| Formula | Space group | Case | Functional | Remark | Result | experiment |
|---|---|---|---|---|---|---|
| K2HgSnSe4 | I-42m | - | HSE06 | without LO-TO splitting | highest Γ-point phonon frequency 244 cm^-1 | - |
| AlHfTaO6 | P4_2nm | - | r2SCAN | - | theoretical density 8.080 g cm⁻³; mean nearest-neighbour distance 1.947 Å; a-axis lattice constant 4.659 Å; c 9.133 Å; mean distance between the aluminum site and the 6 closest atoms 1.931 Å | - |
| YRhF6 | R-3 | - | SevenNet-0 (machine-learned potential) | - | atomic volume 15.6 Å³/atom | - |
| Ga5P3As2 | I-4m2 | lattice parameters set to In5P3As2 values | HSE06 | - | calculated E_gap 0.20 eV | unstrained GaAs0.4P0.6 (alloy, F-43m): band gap 2.1 eV (300 K) |
| Ti2Rh2AsP | P-4m2 | - | HSEsol | - | calculated E_gap 1.62 eV | - |
| MgScCu2 | Immm | - | HSE12s | - | calculated E_gap 0.00 eV | - |
| Al6P5As | P-4m2 | uniaxial strain ∥ [001]: +0.8% | SOGGA11 | - | atomic volume 20.8 Å³/atom | - |
| Mg4ZnCdO6 | C2/m | - | SevenNet-l3i5 (machine-learned potential) | - | bulk modulus 153 GPa | - |